First-principles data

PBE+D3(BJ) predicts that a sheet of BiSbSeTe2 (+2% biaxial strain in its plane) has an ionization energy of 5.2 eV. DFT-PBEsol gives D03 GaMn<sub>3</sub> (+4.5% uniaxial strain along [110], other dimensions held) a computed band gap of 0.0 eV. In the lab, unstrained GaMn3 (tetragonal DO22, I4/mmm) shows a band gap of 0 eV (a metal, no gap). Tersoff (force field) gives Si<sub>5</sub>C<sub>3</sub> (P-43m, no. 215) (-3% biaxial strain in the (001) plane) a volume of 12 Å³/atom. DFT-PBE predicts that calcite-type AlBO3 (R-3c) has a bulk modulus of 203 GPa. In the lab, it shows a bulk modulus of 207.2 GPa (synchrotron powder XRD in a diamond anvil cell at room temperature). DFT-PBE predicts that TiSi<sub>3</sub>C<sub>4</sub> (P3m1, no. 156) has a density of 3.337 g/cm³, a mean distance to the nearest neighbour of 1.919 Å, a lattice constant a of 3.146 Å, a lattice constant c of 10.46 Å and a mean distance from the Ti site to its 4 nearest neighbours of 2.016 Å. DFT-PBE gives GeSi<sub>7</sub>C<sub>8</sub> (P3m1, no. 156) (+2.25% shear strain between [1-100] and [0001]) an energy relative to the unstrained cell of 2.587 meV/atom and a shear stress of 3.444 GPa. hybrid DFT (HSE06) predicts that a nanosheet of Pt<sub>4</sub>S<sub>4</sub>Te<sub>3</sub>Se has a computed smallest direct gap of 1.778 eV. DFT (r2SCAN) predicts that LiMoTa<sub>2</sub> (Fm-3m, no. 225) has a lowest optical phonon at the zone centre (negative if imaginary) of 107.0 cm⁻¹. DFT (r2SCAN) gives V<sub>2</sub>YCs<sub>3</sub>O<sub>8</sub> (P-3m1, no. 164) a computed gap between filled and empty bands at the mesh's k-points, which can be wider than the band gap (0 if under 0.1 eV) of 3.50 eV. PET-OMAD-S (machine-learned potential) gives Pb<sub>3</sub>CGe<sub>2</sub> (I-4m2, no. 119) (remark: without LO-TO splitting) a top optical phonon of 388 cm-1. DFT (LDA) gives MoW<sub>2</sub>NbSe<sub>8</sub> (P-6m2, no. 187) a computed band gap of 0.0 eV. PBE+D3 gives Ga<sub>3</sub>InSe<sub>3</sub>S (P3m1, no. 156) a hole mass (harmonic mean over directions) of 0.242 m_e. DFT-PBEsol gives a nanosheet of ZrS<sub>2</sub> (zirconium disulfide) (+1.5% biaxial strain in its plane) a mean distance to the nearest neighbour of 2.585 Å, a height between the outermost atoms of 3.109 Å, a shortest distance from Zr to its first shell of neighbours of 2.585 Å and a longest distance from Zr to its first shell of neighbours of 2.585 Å. DFT-PBEsol predicts that VSiC2 (P63mc) has a density of 3.955 g/cm³, a mean distance to the nearest neighbour of 1.902 Å, a lattice constant a of 3.088 Å, a lattice constant c of 10.48 Å and a mean distance from the V site to its 4 nearest neighbours of 1.945 Å. TPSS predicts that Ge<sub>3</sub>Si<sub>2</sub>C (Imm2, no. 44) (+3% uniaxial strain along [001]) has a density of states within about 0.2 eV of the Fermi level of 0.074 states/eV per atom. DFT (r2SCAN) predicts that W<sub>2</sub>VTiN<sub>2</sub> (C222<sub>1</sub>, no. 20) has a density of states within about 0.4 eV of the Fermi level of 0.408 states/eV per atom. vdW-DF gives HgGeS2 (P-6m2) (remark: doubtful: the cell's symmetry or starting geometry may have kept it from a lower structure) a density of states within about 0.2 eV of the Fermi level of 0.443 states/eV per atom. revPBE predicts that TaW4CN4 (P-6m2) (remark: doubtful: the k-mesh, or the interpolation on it, may be too coarse) has a density of states within about 0.2 eV of the Fermi level of 0.382 states/eV per atom. hybrid DFT (HSE06) gives Bi<sub>3</sub>Li<sub>2</sub>NaS<sub>6</sub> (C2/m, no. 12) (+3% biaxial strain in the (010) plane) a computed band gap of 2.0 eV. GLLB-SC gives alpha-lead(II) oxide (P4/nmm, no. 129) (remark: doubtful) a hole mass (harmonic mean over directions) of 2.953 m_e. DFT-PBEsol gives AlYSc<sub>2</sub>N<sub>4</sub> (P4/mmm, no. 123) a shear modulus (Hill average) of 144.3 GPa, a Young's modulus (Hill average) of 346.6 GPa, an elastic constant C11 of 377.7 GPa, an elastic constant C12 of 73.36 GPa, an elastic constant C13 of 110.0 GPa and an elastic constant C33 of 399.3 GPa. DFT-PBEsol predicts that CuAl2-type FeZr<sub>2</sub> (+1% uniaxial strain along [100]) has a lowest optical phonon at the zone centre (negative if imaginary) of 71.99 cm⁻¹. PBE0 predicts that Al<sub>4</sub>PAs<sub>3</sub> (Amm2, no. 38) has a computed band gap of 2.7 eV. DFT (r2SCAN) predicts that InScO<sub>3</sub> (R3c, no. 161) has a density of 5.601 g/cm³, a mean distance to the nearest neighbour of 2.084 Å, a lattice constant a of 5.425 Å, a lattice constant c of 14.50 Å and a mean distance from the In site to its 6 nearest neighbours of 2.202 Å.